Calculated properties

Pt₃Th (space group Pm-3m, no. 221) / SevenNet-0 (machine-learned potential) / bulk modulus 176 GPa
ZnCuO₂ (space group P-4m2, no. 115) / SevenNet-l3i5 (machine-learned potential) / bulk modulus 121 GPa
NiPtFeMn (space group Pmmm, no. 47) / MACE-MPA-0 (machine-learned potential) (remark: not the ground state) / bulk modulus 183 GPa
NbGeC₂ (space group P3m1, no. 156) / MACE-MPA-0 (machine-learned potential) / bulk modulus 177 GPa
Co (space group Fm-3m, no. 225) / r2SCAN / bulk modulus 215 GPa [experiment: bulk modulus 182 GPa (300 K)]
RuGe (space group P213), on the lattice of RuSi / PBE / bulk modulus 284 GPa
GaInAg₂S₄ (space group I-4, no. 82) / PET-MAD-S 1.6+D3(BJ) (machine-learned potential) / bulk modulus 62 GPa
Ga₂AlSbAs₂ (space group P3m1, no. 156) / PBEsol / bulk modulus 63 GPa
ZrSSe (space group P3m1, no. 156) / rev-vdW-DF2 / bulk modulus 36 GPa
delta′-NbN (space group P63/mmc), started as NiAs type / PET-OMat-S (machine-learned potential) / bulk modulus 299 GPa [experiment: NbN (hexagonal epsilon, P63/mmc): bulk modulus 373 GPa (ceramic, 300 K, ultrasonic measurements)]
VSiC2 (space group P3m1) / SevenNet-0 (machine-learned potential) / bulk modulus 199 GPa
HgZn₂S₂Se (space group Cm, no. 8) / LDA / bulk modulus 75 GPa
CsCl-type MoTa / EAM (force field) / bulk modulus 218 GPa
IrTiSr₂O₆ (space group P4/mbm, no. 127) / MACE-MPA-0 (machine-learned potential) / bulk modulus 162 GPa
Ga₆P₂AsSb₃ (space group Pmm2, no. 25) / PBEsol / bulk modulus 63 GPa
AlGa₂YN₄ (space group P2/m, no. 10), in the YSc₂AlN₄ lattice / r²SCAN+rVV10 / bulk modulus 126 GPa
InScN₂ (space group Cmmm, no. 65) / PET-OMat-S (machine-learned potential) / bulk modulus 178 GPa
Cd₅S₃Se₂ (space group I-4m2, no. 119) / r2SCAN / bulk modulus 57 GPa
wurtzite CuCl (space group P63mc) / PBEsol / bulk modulus 62 GPa [experiment: CuCl (F-43m): bulk modulus 38.1 GPa (powder, high-pressure neutron diffraction)]
Mn3Fe9Co4 (space group Pmmm) / SevenNet-l3i5 (machine-learned potential) / bulk modulus 174 GPa
trigonal Te (space group P3121) / PBE+D3(BJ) / bulk modulus 36 GPa [experiment: bulk modulus 23 GPa (298 K)]
Hg₄Te₃Se (space group P-43m, no. 215) / PBE / bulk modulus 36 GPa
WGeSi (space group I4mm, no. 107) / SevenNet-l3i5 (machine-learned potential) / bulk modulus 216 GPa
Ga₂AsSb (space group P3m1, no. 156) / PET-OMat-S+D3(BJ) (machine-learned potential) / bulk modulus 56 GPa
NbTa₂C₃ (space group P-62c, no. 190) / PBEsol / bulk modulus 270 GPa
LaOBiTe₂ (space group P4/nmm, no. 129) / SevenNet-l3i5+D3(BJ) (machine-learned potential) / bulk modulus 52 GPa
HfSi (space group Cmmm), on the lattice of TiSi / r2SCAN / bulk modulus 252 GPa
Mo₄S₇Se (space group R3m, no. 160) / SevenNet-l3i5 (machine-learned potential) / bulk modulus 67 GPa
AlYAs₂ (space group P4/mmm, no. 123), in the ScAlAs₂ lattice / LDA / bulk modulus 130 GPa
CsCl-type ZrNi / PET-MAD-S 1.6 (machine-learned potential) / bulk modulus 121 GPa
cubic WO₃ / r2SCAN / bulk modulus 256 GPa [experiment: WO3 (P21/c): bulk modulus 27 GPa]
TiZrO₂ (space group P-6, no. 174) / SevenNet-l3i5 (machine-learned potential) / bulk modulus 200 GPa